DFT results

Ge₂TiSnO₆ in P4mm, No. 99 | B3LYP | calculated minimum direct band gap: 4.144 eV
ordered In₀.₅Al₀.₅P₀.₅As₀.₅ in Pmm2, No. 25, +1% [100] uniaxial strain | PBEsol+D3(BJ) | calculated minimum direct band gap: 1.082 eV
ordered In₀.₅Ga₀.₅Te in P6̄m2, No. 187 | LDA | calculated minimum direct band gap: 0.192 eV
cubic CdO2 in Pa-3 | PBEsol | calculated minimum direct band gap: 1.292 eV
24R-ZnS in R3m | r²SCAN | calculated minimum direct band gap: 2.585 eV; vs experiment: ZnS (β, F-43m): band gap = 3.6 eV (0 K)
GaF3 in R-3c | GW (G0W0 from PBE) | calculated minimum direct band gap: 9.107 eV; vs experiment: band gap = 9.8 eV
rhombohedral AlBiO₃ | WC | calculated minimum direct band gap: 2.712 eV
NaNbO3 in Pm-3m | HSE06 | calculated minimum direct band gap: 3.530 eV; vs experiment: NaNbO3 (Pbcm): smallest direct gap = 4.45 eV (295 K, spectroscopic ellipsometry)
ordered GaTe₀.₅Se₀.₅ in P6̄m2, No. 187 | HSE06 | calculated minimum direct band gap: 0.895 eV; vs experiment: GaTe0.5Se0.5 (alloy, monoclinic, C2/m): band gap = 1.8 eV (nanostructure, photoluminescence)
Ti₂HfSr₃O₉ in P4/mmm, No. 123, ε_biax = +1.6% in the (110) plane, all other strains zero | PBEsol | calculated minimum direct band gap: 1.989 eV
AlB₂N₂Sb in Cm, No. 8 | PBEsol (remark: doubtful: the gap is so narrow that the bands may be crossed or inverted) | calculated minimum direct band gap: 0.278 eV
chalcopyrite BeSiN₂ | GW (G0W0 from PBE) | calculated minimum direct band gap: 5.053 eV
GaS, nanosheet | HSE06@PBE | calculated minimum direct band gap: 3.154 eV
NaF in Fm3̄m, No. 225, keeping the AgF lattice | r²SCAN | calculated minimum direct band gap: 6.270 eV; vs experiment: unstrained NaF (NaCl structure, Fm-3m): band gap = 11.6 eV
delafossite YCuO2 in R-3m, -0.5% uniaxial strain along [0001] | PBE0 | calculated minimum direct band gap: 4.984 eV
CdI₂ in R3̄m, No. 166 | LDA (VWN) | calculated minimum direct band gap: 1.906 eV; vs experiment: CdI2 (P63mc): smallest direct gap = 3.8 eV (at an unstated temperature, by optical reflectivity, on a single crystal)
ordered AlP₀.₅Sb₀.₅ in R3m, No. 160, -3% [0001] uniaxial strain | HSE06@PBE | calculated minimum direct band gap: 1.014 eV
tetragonal SrC2 in I4/mmm, +1.5% uniaxial strain along [110] | HSE06@PBE | calculated minimum direct band gap: 3.752 eV
cubic perovskite RbMgF3 in Pm-3m | GW (G0W0 from PBEsol) | calculated minimum direct band gap: 11.42 eV
ordered CdSe₀.₅Te₀.₅ in P3m1, No. 156, at 2 gigapascals | GW (G0W0 from PBE) | calculated minimum direct band gap: 0.957 eV
ordered NaMg₀.₅Zn₀.₅As in P4̄m2, No. 115, biaxial ε∥ = -1%, (001) plane | HSE06@PBE | calculated minimum direct band gap: 1.336 eV
ordered In₀.₅Ga₀.₅S₀.₃₇₅Se₀.₆₂₅ in P3m1, No. 156, +2.25% shear deformation between [11̄00] and [0001] | HSE06@PBE | calculated minimum direct band gap: 1.229 eV
bct Si in I4/mmm, No. 139 | HSEsol (remark: doubtful: the step to a band edge, which was taken from another method's bands, may not hold here) | calculated minimum direct band gap: 0.895 eV; vs experiment: Si (phase not stated): smallest direct gap = 3.4 eV (4 K)
SnSi3 in P-4m2 | revTPSS (remark: doubtful: the gap is so narrow that the bands may be crossed or inverted) | calculated minimum direct band gap: 0.449 eV